Simulation summary

DFT-HSE06 run on ilmenite-type zinc metastannate, (0001) plane strained biaxially by +3%, remaining dimensions unchanged finished: theoretical bandgap energy = 2.89 eV [measured: unstrained ZnSnO3 (R-3): optical gap = 3.7 eV (at an unstated temperature, by optical absorption)]